First-principles data

1. TlCr2O4 [Fd-3m]: r²SCAN+U atomic volume 12 Å^3/atom
2. Li2NiCl6 [P-31m, #162]: r²SCAN+rVV10 atomic volume 19 Å^3/atom
3. antifluorite Na2Se [Fm-3m]: PBE formation energy -1.1 eV per atom [lab value: formation enthalpy = -343 kJ/mol (cubic, 298 K)]
4. Cs5CuN2 [Cmcm, #63]: r²SCAN+rVV10 formation energy 0.2 eV per atom
5. RhTeCl [C2/m]: evGW0 from PBE Eg^dir (evGW₀) 1.42 eV [lab value: band gap = 0.7 eV (295 K, transmission EELS excitation onset)]
6. V3Tc2F15 [R32, #155]: r²SCAN+U maximum atomic magnetic moment μ_max 2.08 Bohr magnetons, spontaneous magnetization 0.08 T, abs((N_↑ − N_↓)/(N_↑ + N_↓)) at EF 100 %
7. KSi2N3 [Cmc21]: an optimally tuned hybrid (PBE-based) calculated energy difference ΔEg between the smallest direct and fundamental band gaps using the optimally tuned (OT) hybrid 0.43 eV, tuned amount of Fock exchange in the short range 27.5 %, spatial spread of the Wannier orbital on which the hybrid functional is tuned 1.51 Å²
8. CeTa2O6 [Pmma]: PBE formation energy -3.0 eV per atom
9. Rb2BiO3 [Cm, #8]: r2SCAN density 5.48 g/cc, energy relative to the most stable decomposition products 51 meV per atom, cohesive energy Ec 3.42 eV per atom
10. LuRhGe [Pnma, #62]: PBEsol formation energy -1.0 eV per atom
11. Hf4Mn5Fe3 [Amm2, #38]: r2SCAN total magnetic moment per atom 1.0 μ_B/atom
12. MgMn2Ni3Si3 [Pnma, #62]: r2SCAN E_AFM − EFM at the same geometry 24.1 meV per magnetic atom, shift in FM stabilisation energy relative to antiparallel order for each 1% of volume expansion -0.97 meV per magnetic atom, (V_↑↑ − V_↑↓)/V_↑↓ -0.22 %, ratio of local moment magnitudes in the ferromagnetic state to those in the antiferromagnetic state 0.99
13. CuNiS4 [P2_1/c, #14]: PBE maximum atomic magnetic moment μ_max 0.64 Bohr magnetons, spontaneous magnetization 0.00 T, abs((N_↑ − N_↓)/(N_↑ + N_↓)) at EF 0.0 %, magnetic energy difference ΔE = E_other − EFM (lowest-energy other order) -3 meV per magnetic atom
14. ThHfO4 [I41/a]: HSE06 total magnetic moment per atom 0.0 μ_B/atom
15. Na2MnTeO6 [P2_1/c, #14]: r2SCAN atomic volume 10 Å^3/atom
16. Ta5VIrAu [Pmm2, #25]: r2SCAN density 16.61 g/cc, energy relative to the most stable decomposition products 65 meV per atom, cohesive energy Ec 7.16 eV per atom, N(EF) 0.68 per eV per atom
17. Cs2PtAs2 [Cmcm, #63]: HSE06 calculated direct gap Eg^dir 1.97 eV
18. K2SiF6 [P-3m1, #164]: an optimally tuned hybrid (PBE-based) calculated energy difference ΔEg between the smallest direct and fundamental band gaps using the optimally tuned (OT) hybrid 0.01 eV, tuned amount of Fock exchange in the short range 47.3 %, spatial spread of the Wannier orbital on which the hybrid functional is tuned 0.97 Å²
19. Cs2NbF6 [C2/m, #12]: r2SCAN (remark: the magnetic order is undecided) maximum atomic magnetic moment μ_max 0.47 Bohr magnetons, spontaneous magnetization 0.07 T, magnetic energy difference ΔE = E_other − EFM (lowest-energy other order) 0.0 meV per magnetic atom
20. Na4CoO4 [P-1, #2]: r2SCAN atomic volume 13 Å^3/atom
21. SrY2TiO6 [P2_1, #4]: r²SCANh atomic volume 13 Å^3/atom
22. PbMgSiO4 [Cc, #9]: PBE atomic volume 15 Å^3/atom
23. RbNbBr6 [F-43m]: HSEsol calculated bandgap energy 2.3 eV
24. CH2O2 [Pna2_1, #33]: PBE density 1.22 g/cc, energy relative to the most stable decomposition products 128 meV per atom, cohesive energy Ec 4.64 eV per atom